{"compound": "fluorite MgF2", "space_group": "Fm-3m", "system": "-3% uniaxial strain along [110]", "experiment": "unstrained MgF2 (P42/mnm): band gap 12.0 eV", "method": "PBE0@PBE", "calculated E_gap [eV]": 9.18}
{"compound": "Nb2WMoS8", "space_group": "Cm", "method": "r²SCAN+rVV10", "remark": "doubtful", "density of states N(E) averaged over approximately EF ± 0.4 eV [states/eV per atom]": 0.413}
{"compound": "LiBiZr2O6", "space_group": "C2/m", "method": "DFT-LDA", "calculated smallest valence-to-conduction band gap at the same k-point [eV]": 2.595}
{"compound": "C15 ZrMo2", "space_group": "Fd-3m", "experiment": "volume 18.20 Å³/atom (diffraction)", "method": "MACE-MPA-0 (machine-learned potential)", "average volume per atom [Å³ per atom]": 18.3}
{"compound": "Gd2O2Se", "space_group": "P-3m1", "system": "uniaxial [0001] strain of +1.5%, laterally clamped", "method": "GGA-PBEsol", "remark": "without LO-TO splitting", "highest-frequency Γ mode without LO–TO splitting [1/cm]": 421}
{"compound": "FeCo5Pt6", "space_group": "Cmmm", "method": "EAM (force field)", "arithmetic mean of the Voigt and Reuss shear moduli [GPa]": 64.71, "aggregate Young's modulus Y (VRH) [GPa]": 177.6, "polycrystalline Poisson's ratio ν (Hill average)": 0.372, "polycrystalline longitudinal sound velocity [km/s]": 4.410, "transverse sound velocity vt of the polycrystalline aggregate [km/s]": 1.989, "Debye characteristic temperature from elastic data [K]": 285.0}
{"compound": "MgO", "experiment": "bulk modulus 164 GPa", "method": "rigid-ion Morse (force field)", "B0 [GPa]": 169}
{"compound": "LaIr3Pb2", "space_group": "P6/mmm", "method": "GGA-PBEsol", "ΔEf [eV atom⁻¹]": 0.04}
{"compound": "Li3Cu2SbO6", "space_group": "C2/m", "method": "PET-OMat-S (machine-learned potential)", "remark": "without LO-TO splitting", "highest-frequency Γ mode without LO–TO splitting [1/cm]": 633}
{"compound": "Pt3TeS2Se3", "system": "freestanding sheet, -2% in-plane biaxial strain", "method": "GGA-PBEsol", "average distance from each atom to its closest neighbor [angstrom]": 2.442, "out-of-plane distance between the outermost atoms [angstrom]": 2.891, "minimum first-shell distance around S [angstrom]": 2.379, "distance from sulfur to the furthest atom in its first coordination sphere [angstrom]": 2.379}
{"compound": "GeSi5N8", "space_group": "R-3m", "system": "(0001) biaxial strain, ε = -2%", "method": "SCAN", "calculated smallest valence-to-conduction band gap at the same k-point [eV]": 3.167}
{"compound": "Pb2F2ClBr", "space_group": "P4mm", "method": "HSE06 hybrid DFT", "calculated E_gap [eV]": 4.08}
{"compound": "VReS2Te2", "space_group": "P-6m2", "method": "r2SCAN meta-GGA", "density of states N(E) averaged over approximately EF ± 0.2 eV [states/eV per atom]": 0.550}
{"compound": "Sn2Si4C5Ge", "space_group": "P3m1", "system": "(10-10) biaxial strain, ε = +1.2%", "method": "r2SCAN meta-GGA", "average volume per atom [Å³ per atom]": 14.0}
{"compound": "GaInPAs", "space_group": "R3m", "method": "MACE-MPA-0 (machine-learned potential)", "ΔEf [eV atom⁻¹]": -0.25}
{"compound": "2H-WS2", "space_group": "P63/mmc", "experiment": "band gap 1.3 eV (2H, bulk)", "method": "GW (G0W0 from PBE)", "calculated E_gap [eV]": 1.47}
{"compound": "HfSnO4", "space_group": "P21/m", "method": "GGA-PBEsol", "mean distance between the tin site and the 5 closest atoms [angstrom]": 2.091}
{"compound": "MgScYO4", "space_group": "Aem2", "method": "r2SCAN meta-GGA", "average volume per atom [Å³ per atom]": 11.8}
{"compound": "WMo3S5Se3", "space_group": "Cm", "system": "(100) biaxial strain, ε = +1.6%", "method": "GFN1-xTB (tight binding)", "conduction-band effective mass [mₑ]": 0.85}
{"compound": "Cr2CoTl", "space_group": "Fm-3m", "method": "GGA-PBE", "average Fermi velocity [10⁵ m/s]": 2.015, "near-EF spin polarization [%]": 53.65, "maximum atom-resolved spin moment [Bohr magnetons]": 3.073}
{"compound": "In2GaPAs2", "space_group": "Imm2", "method": "PET-OMat-S (machine-learned potential)", "arithmetic mean of the Voigt and Reuss shear moduli [GPa]": 30.21, "aggregate Young's modulus Y (VRH) [GPa]": 76.56}
{"compound": "In3PAsSb", "space_group": "Cm", "system": "(001) biaxial strain, ε = +1.5%", "method": "PET-MAD-S 1.6 (machine-learned potential)", "total energy per atom referenced to zero strain [meV atom⁻¹]": 3.369, "average of the two in-plane principal stresses (tension taken as positive) [GPa]": 1.199}
{"compound": "PbCaHf2O6", "space_group": "P4/mmm", "method": "PBE0@PBE", "calculated E_gap [eV]": 5.16}
{"compound": "B1 ZrN", "system": "under 10 GPa pressure", "experiment": "ZrN (Fm-3m) at ambient pressure: band gap 0 eV (a metal, no gap)", "method": "DFT-LDA", "calculated E_gap [eV]": 0.00}
{"compound": "Si5Ge3", "space_group": "P-43m", "method": "GFN1-xTB (tight binding)", "average volume per atom [Å³ per atom]": 22.8}
{"compound": "PbHgSSe", "space_group": "P63mc", "method": "r2SCAN meta-GGA", "reciprocal of the direction-averaged inverse hole effective mass [mₑ]": 1.426}
{"compound": "Mo2Ga5", "space_group": "P4/mbm", "method": "SCAN", "density of states N(E) averaged over approximately EF ± 0.4 eV [states/eV per atom]": 0.442}
{"compound": "rock-salt HfC", "system": "(001) biaxial strain, ε = -1%", "method": "SevenNet-0 (machine-learned potential)", "average volume per atom [Å³ per atom]": 12.4}
{"compound": "Ta2VSi6", "space_group": "C222", "system": "(001) biaxial strain, ε = +3%", "method": "GGA-PBE", "distance from silicon to the furthest atom in its first coordination sphere [angstrom]": 2.958, "(001) out-of-plane strain [%]": -0.992}
{"compound": "AlSb", "space_group": "Cm", "system": "started as Cm", "experiment": "AlSb (F-43m): volume 28.86 Å³/atom (diffraction)", "method": "PET-MAD-S 1.6 (machine-learned potential)", "average volume per atom [Å³ per atom]": 23.4}
{"compound": "Mo4Cr4CN7", "space_group": "P3m1", "system": "(0001) biaxial strain, ε = +1.6%", "method": "PET-MAD-S 1.6 (machine-learned potential)", "average volume per atom [Å³ per atom]": 9.4}
{"compound": "MgZnO2", "space_group": "Cm", "method": "GGA-PBE", "average volume per atom [Å³ per atom]": 9.9}